DFT results

crystal & symmetry & system & method & result & lab value \\
\hline
Co5Ga2Ge2 & R-3m, no. 166 & - & r2SCAN meta-GGA & max. atomic moment 2.14 μ_B; magnetization 0.00 T; magnitude of the spin polarisation P at the Fermi energy 0.00 %; magnetic energy difference ΔE = E_other − EFM (lowest-energy other order) -5.8 meV per magnetic atom & - \\
Co3S2Sn2 & R-3m, no. 166 & - & the study of a magnetic slab (r²SCAN) & calculated surface band gap in the insulating spin channel 0.22 eV & band gap = 0 eV (a metal, no gap) \\
LiSi6N4 & Cc & - & r2SCAN meta-GGA & bulk modulus B0 130 GPa & - \\
Cd2GeI6 & P-3m1, no. 164 & - & r²SCAN+D4 & Wulff area ratio A_{hkl}/A_total for the dominant form 44 %; ECS flatness 2.18; elongation of the equilibrium crystal habit 1 & - \\
InMg2PSe2 & P6_3mc, no. 186 & - & HSE06 hybrid DFT & calculated band gap 2.46 eV & - \\
CaH2 (calcium hydride) & Fm-3m, no. 225 & - & HSE06 with spin-orbit coupling where it matters, at 300 K & m*_DOS,h (HSE06) 0.29 m_e & - \\
Hf2GaN & P63/mmc & - & r2SCAN meta-GGA & density 11.90 g/cm³; energy above the convex hull of competing phases 46 meV per atom; atomisation energy per atom 6.30 eV per atom; electronic DOS g(EF) 0.29 per eV per atom & - \\
(0 1 0) LuO4W surface & P2/c, no. 13 & - & r²SCAN+U & surface energy 0.96 J/m² & - \\
SrAg2GeS4 & I222 & carriers: holes & HSE06 hybrid DFT & HSE06 hole effective mass along the lightest direction 0.33 m_e; maximum effective mass of holes over all directions with the HSE06 hybrid functional 0.82 m_e; assured m*_DOS,h (HSE06) 0.46 m_e; valence band complexity factor Nv*K* from HSE06 1.1; assured hole Fermi surface complexity factor (HSE06) 1.1; minimum vertical separation between the two highest valence bands near the VBM (HSE06) 1.82 eV & - \\
Zn3V2O8 & R-3m & - & r2SCAN meta-GGA & calculated direct gap Eg^dir 3.13 eV & Zn3V2O8 (Cmce): band gap = 2.96 eV (powder, UV-vis absorption edge with integrating sphere) \\
AsCa4LaSe4 & I4/m, no. 87 & - & r²SCAN+rVV10 & formation enthalpy -2.20 eV per atom & - \\
Ir2SbSnTaZr & P-4m2, no. 115 & - & GGA-PBEsol & formation enthalpy -0.72 eV per atom & - \\